DFT results

compound; space group; case; functional; remark; result; expt.
tetragonal CaB2S4; I4/m; -; r2SCAN; doubtful; mean electron effective mass 1.69 m_e; -
C2H6O6; P21/c; -; HSE06+D3(BJ); doubtful: it includes the strain energy of another functional's geometry; formation energy -1.08 eV/atom; formation enthalpy = -1426 kJ/mol (298 K, combustion calorimetry)
hexagonal neon; P6_3/mmc; under an applied pressure of 1.5 GPa; PET-OMat-S+D3(BJ) (machine-learned potential); doubtful: it relaxed to a cell whose proportions differ from the given one's by over 8%; volume 16.9 Å³/atom; -
rhombohedral manganese germanium nitride; R-3m; -; r2SCAN; not the ground state; volume 10.7 Å³/atom; -
NaCl-type ytterbium arsenide; -; -; PBEsol; doubtful; volume 22.5 Å³/atom; volume = 23.12 Å³/atom (diffraction)
orthorhombic Y2ScInN4; Pmmm; constrained to the Y2ScGaN4 lattice; EV93; -; hole mass (harmonic mean over directions) 0.386 m_e; -
trigonal Ba2Sc3GaO8; P3; -; PBEsol; doubtful; hole mass (harmonic mean over directions) 2.797 m_e; -
rhombohedral LiCrSe2; R-3m; -; WC; -; volume 18.0 Å³/atom; -
trigonal HfSn2SSe5; P3m1; -; rev-vdW-DF2; -; formation energy -0.73 eV/atom; -
rhombohedral Cd4Pb3S6Se; R3m; constrained to the Cd4Hg3S6Se lattice; r2SCAN; -; "mean distance to the nearest neighbour 2.551 Å; mean distance from the Pb site to its 4 nearest neighbours 2.757 Å"; -
Mo4Cr3WMn4Mg4; P-43m; -; TM; doubtful: it includes the strain energy of another functional's geometry; formation energy 0.34 eV/atom; -
tetragonal Ti5W4Al; P4/mmm; -; r2SCAN+D3(BJ)-ATM; -; volume 15.8 Å³/atom; -
tetragonal CaZnSiGeN4; I-4; (001) biaxial strain, ε = -1%; HSE06; -; computed band gap 3.71 eV; -
monoclinic KNaPuCl6; Cm; (001) biaxial strain, ε = +1%; PBEsol; -; "lattice constant a 12.39 Å; lattice constant b 7.294 Å; lattice constant c 7.024 Å; density 3.281 g/cm³; mean distance to the nearest neighbour 2.647 Å; shortest distance from K to its first shell of neighbours 3.005 Å"; -
tetragonal La2Ni3MnPb4; P-4m2; -; MS-B86bl; "not the ground state; doubtful"; spin polarisation near the Fermi level -6.80 %; -
cubic TaMnCoAl; F-43m; -; PBEsol; -; "shear modulus (Hill average) 131.3 GPa; Young's modulus (Hill average) 330.6 GPa; elastic constant C11 405.5 GPa; elastic constant C12 140.4 GPa; elastic constant C44 130.5 GPa; Poisson's ratio (Hill average) 0.259"; -